- TiSi2-type TiGe$_{2}$(100) surface, slab thickness = 6.2 Å: PBEsol mean distance to the nearest neighbour 2.542 Å, distance between the film's outermost nuclei 5.046 Å, shortest distance between two atoms 2.506 Å
- SiO$_{2}$ in P6$_{3}$22, #182: PBEsol lattice constant a 5.077 Å, lattice constant c 8.602 Å [experiment: a = 5.01 Å (β-tridymite (intermediate))]
- strontium lead titanium oxide SrPbTi$_{2}$O$_{6}$ in Fm$\bar{3}$m, #225: SevenNet-0+D3(BJ) (machine-learned potential) volume 12.1 Å³ per atom
- magnesium nickel oxide MgNi$_{2}$O$_{3}$ in P$\bar{3}$m1, #164, (10$\bar{1}$0) facet, slab thickness = 10.3 Å: PW91 (remark: doubtful: it includes the strain energy of another functional's geometry) surface energy 2.30 J/m²
- RbMgH3 in Pm-3m, neutral H vacancy, 40-atom cell: PBEsol+D3(BJ) (remark: doubtful: a missing or small moment may come from starting with too little spin, or none) net spin moment of the cell 0.000 μB, largest spin moment on one atom 0.000 μB
- Ge2SSe in Pmc21, sheet, 1 layer: SCAN (remark: doubtful: it includes the strain energy of another functional's geometry) energy of formation -0.15 eV per atom
- magnesium zinc selenide MgZnSe$_{2}$, thin (11$\bar{2}$0)-oriented layer, thickness: approx. 8 Å: PBEsol electron affinity 3.66 eV
- Cd$_{3}$Zn$_{2}$S$_{3}$TeSe in P1, #1: r²SCAN+D4 (remark: doubtful: it includes the strain energy of another functional's geometry) energy of mixing from Cd3Zn2S3Se2 and Cd3Zn2S3Te2 in the Cm structure 2.703 meV/atom
- rutile RuO$_{2}$: RPBE density of states within about 0.2 eV of the Fermi level 0.558 states/eV per atom
- Ge$_{11}$Si$_{3}$ in Cm, #8, In replacing Si (site 2 of 3), 1 of 9 replaced: PBE calculated gap between filled and empty levels 0.000 eV
- beta-MoGe2 in I4/mmm: PBE density of states within about 0.2 eV of the Fermi level 0.253 states/eV per atom, mean Fermi velocity 3.868 10⁵ m/s
- tungsten phosphide WP$_{2}$ in Cmc2$_{1}$, #36, (010) facet, slab thickness = 16.8 Å: PBE surface energy 1.41 J/m²
- Co2B in I4/mcm, (101) surface, 8.1 Å film: LDA density of states within about 0.2 eV of the Fermi level 1.276 states/eV per atom, spin polarisation near the Fermi level -58.39 %, largest spin moment on one atom 1.159 μB
- Hg$_{2}$Zn$_{3}$S$_{4}$Se in Imm2, #44: LDA volume 21.5 Å³ per atom
- hexagonal CdTe, neutral Cd-site vacancy, supercell size: 36 atoms: PBEsol calculated widest gap near the Fermi level 0.740 eV, calculated gap between filled and empty levels 0.000 eV [experiment: CdTe (P63mc): band gap 1.47 eV (film, UV-Vis absorption)]
- TaNbAsP in Imm2, (100) surface, 8.4 Å film: PBE surface energy 2.41 J/m²